First-principles data

Crystal & Space group & System & expt. & Theory & Work function Φ [eV] \\
\hline
A15 triniobium aluminide & #223 & (210)-oriented surface & - & r²SCAN+rVV10 & 4.2 \\
O'3-NaNiO2 & C2/m & (10-1) surface & - & DFT (PBEsol) & 3.9 \\
Y₂C (diyttrium carbide) & #166 & (0001)-oriented surface & Y2C (R-3m): work function 2.9 eV (polycrystal, photoelectron spectroscopy) & DFT (LDA) & 3.9 \\
Ta2WSn & P42/mmc & (110) surface & - & DFT (r2SCAN) & 4.5 \\
Al₇MgBa₂ & #21 & (101)-oriented surface & - & r²SCAN+rVV10 & 3.6 \\
NiZrBC & #129 & (110)-oriented surface, treated as non-magnetic & - & DFT (r2SCAN) & 3.8 \\
Zr4O & R-3 & (10-10) surface & - & DFT (PBEsol) & 3.1 \\
GdMg2Ru & Cmcm & (001) surface & - & DFT (r2SCAN) & 3.5 \\
Ho3AlN & Pm-3m & (110) surface & - & DFT (r2SCAN) & 2.7 \\
TcMoTi & #63 & (101)-oriented surface & - & r²SCAN+rVV10 & 4.1 \\
Ti₂MgO₄ & #63 & (130)-oriented surface & - & DFT (r2SCAN) & 2.0 \\
Rh₃BSb & #176 & (101̄1)-oriented surface & - & DFT (r2SCAN) & 4.6 \\
Cu₂Pd₃Sr & #191 & (101̄0)-oriented surface & - & r²SCAN+rVV10 & 2.9 \\
HfZr2C3 & P-3m1 & (10-12) surface & - & DFT (LDA) & 4.4 \\
USb & Pm-3m & (321) surface & - & DFT (r2SCAN) & 3.9 \\
ZrCu₂Tl₂Te₄ & #12 & (001)-oriented surface & - & r²SCAN+rVV10 & 3.5 \\
ZrCoGa5 & P4/mmm & (112) surface, no spin & - & DFT (PBEsol) & 4.6 \\
Ga₃Ta₅ & #140 & (321)-oriented surface & - & DFT (r2SCAN) & 4.3 \\
In₂Pd₂La & #11 & (100)-oriented surface & - & DFT (r2SCAN) & 3.9 \\
Hf₆InN₃ & #11 & (201)-oriented surface & - & DFT (r2SCAN) & 4.1 \\
PdCoV₆ & #200 & (312)-oriented surface & - & DFT (r2SCAN) & 4.0 \\
PtMgSi & #62 & (100)-oriented surface & - & DFT (r2SCAN) & 3.3 \\
AlMn₅ & #10 & (111)-oriented surface & - & DFT (r2SCAN) & 4.1 \\
V₂Nb₄Si₅ & #72 & (010)-oriented surface & - & DFT (r2SCAN) & 4.3 \\